Computed values

| crystal | symmetry | case | theory | remark | result | experimental value |
|---|---|---|---|---|---|---|
| LiZr3Co3SnBi2 | P3m1 | - | HSE06 | - | theoretical minimum vertical gap between the valence and conduction bands 1.52 eV | - |
| monoclinic SnPt₂Zn₂O₈ | No. 6 | - | r2SCAN | - | bulk modulus 193 GPa | - |
| CsPrS2 | R-3m | - | r²SCAN+rVV10 | - | cell volume per atom 31 Å³/atom | - |
| monoclinic WO₃ | No. 14 | - | r2SCAN | - | optical dielectric constant 5.32; wavenumber of the lowest optical phonon at the Γ point 36 1/cm; wavenumber of the highest vibrational mode at the Brillouin zone center with TO–LO splitting 1075 1/cm; maximum principal value of the tungsten Born effective charge tensor 10.29 e; maximum refractive index n over all polarization directions 2.48 | electronic permittivity 5 (300 K) |
| β-cristobalite-type GeO₂(211) | No. 122 | - | r2SCAN | may be polar | E_surf 1.2 J m-2 | - |
| orthorhombic CuCs₃SiTe₄ | No. 19 | - | HSE06 | - | E_f -0.8 eV/atom | - |
| monoclinic Lu₂Ge₂O₇ | No. 12 | - | r²SCANh | - | theoretical minimum vertical gap between the valence and conduction bands 5.51 eV; density 6.79 g/cm3; decomposition energy ΔEd (compound minus competing phases) 23 meV atom⁻¹ | - |
| triclinic Ga₃Si₆P₃N₁₆ | No. 1 | - | r²SCAN, at 300 K with vibrations | - | equilibrium volume at 300 K (r2SCAN + phonons) 10.81 Å³/atom | - |
| tetragonal AuBa₂P | No. 141 | - | strained cells' levels (r²SCAN, without spin-orbit coupling) | - | CBM deformation potential E_def 1.5 eV | - |
| tetragonal Y₂Ca₂TeSe₃ | No. 139 | - | r2SCAN | - | reflectance difference between polarizations at 633 nm 3 points; ⟨ε2^inter⟩ (λ = 800–2500 nm) 0.6; mean absorption cross section per unit volume of a small sphere in water at wavelengths from 700 to 1350 nm 33.0 μm² per μm³; mean absorption cross section per unit volume of a small sphere in water at wavelengths from 400 to 700 nm 8.8 μm² per μm³ | - |
| PbNd3Hf3SbO14 | P3121 | - | r2SCAN | - | bulk modulus 172 GPa | - |
| antiperovskite InNi₃N | - | spin-orbit: if heavy | isotropic Eliashberg theory in r²SCAN | - | superconducting Tc within the isotropic approximation to Eliashberg theory 0.0 K | - |
| tetragonal NiFe₂NbTi₂As₃ | No. 119 | - | r2SCAN | - | cell volume per atom 15 Å³/atom | - |
| Y2GaPb5 | P4/mmm | - | r2SCAN | - | modulus of rigidity (G) 18 GPa; Young's modulus of elasticity 49 GPa | - |
| orthorhombic PdCa₂H₄ | No. 62 | - | r2SCAN | - | density 3.67 g/cm3; decomposition energy ΔEd (compound minus competing phases) 17 meV atom⁻¹; E_coh 3.15 eV/atom | - |
| orthorhombic NiNdGe₃(100) | No. 65 | spin-restricted | r2SCAN | - | E_surf 1.2 J m-2 | - |
| orthorhombic Al₂NiO₄ | No. 74 | - | r²SCAN+U+rVV10 | - | modulus of rigidity (G) 119 GPa; Young's modulus of elasticity 305 GPa | - |
| Cs4Te2Se3S | Pm | (110) surface | r²SCAN+rVV10 | - | E_surf 0.3 J m-2 | - |
| cubic ReWTa₂ | No. 225 | wavelength: 633, thickness: 10 | r²SCAN, from the optical spectrum | - | plasma frequency ωp of the free electrons 6.96 eV | - |
| triclinic (C₂H₆)(CH₄)(HCl)₂(PCl₂F) | No. 1 | (011̄) surface | r²SCAN+rVV10 | - | E_surf 0.1 J m-2 | - |
| hexagonal Hf₂B₂N | No. 187 | - | r2SCAN | - | modulus of rigidity (G) 219 GPa; Young's modulus of elasticity 514 GPa | - |
| K12WO6 | P-3 | - | r2SCAN | - | net spin moment 0.0 μB per atom | - |
| sulvanite-type TaCu₃Te₄ | - | temperature: 300, bands: hse06, carriers: holes, doping: 19 | strained cells' levels (r²SCAN, without spin-orbit coupling) | - | valence-band deformation potential 1.2 eV | - |
| tetragonal Co₄FeMn₂Hf | No. 123 | - | r2SCAN | - | density 9.55 g/cm3; decomposition energy ΔEd (compound minus competing phases) 29 meV atom⁻¹; E_coh 4.80 eV/atom; density of states at the Fermi level 0.33 per eV per atom | - |
| orthorhombic AlYS₃ | No. 40 | - | evGW0 | - | theoretical energy gap 4.3 eV | - |
| monoclinic Nb₄Ta₂C₅N | No. 12 | - | r2SCAN | - | logarithmic average phonon frequency ω_log in r2SCAN 22.9 meV; clean-limit London penetration depth 46 nm; coherence length ξ of the defect-free superconductor calculated with the r2SCAN functional 41 nm; Fermi-surface variation of the superconducting energy gap Δ calculated with r2SCAN 30 %; λ⟨ω²⟩ (r2SCAN) 1146 meV² | - |
| LuPaO4 | R-3m | - | r2SCAN | - | cell volume per atom 13 Å³/atom | - |
| rhombohedral Mn₃Ni₂Mg₃O₈ | No. 166 | temperature: 300 | Boltzmann equation in r²SCAN+U | - | mean phonon Γ/ω at 300 K (r2SCAN+U BTE) 2.08 %; proportion of κ_lat due to intermode phonon tunnelling at 300 K (Boltzmann transport, r²SCAN+U) 6.41 % | - |
| orthorhombic InSc₃O₂ | No. 59 | - | r2SCAN | - | theoretical energy gap 0.0 eV | - |
| monoclinic K₂Hf₃O₈ | No. 11 | - | r²SCAN0 | - | total (electronic + ionic) dielectric constant 8 | - |
| tetragonal inverse spinel Zn₂GeO₄ | - | - | HSE06 | - | theoretical minimum vertical gap between the valence and conduction bands 3.75 eV; density 6.09 g/cm3 | Zn2GeO4 (R-3): band gap 4.4 eV (powder, diffuse reflectance), density 4.823 g/cm³ |
| rhombohedral ThYSbAs | No. 160 | - | r²SCAN+rVV10 | - | E_f -1.5 eV/atom | - |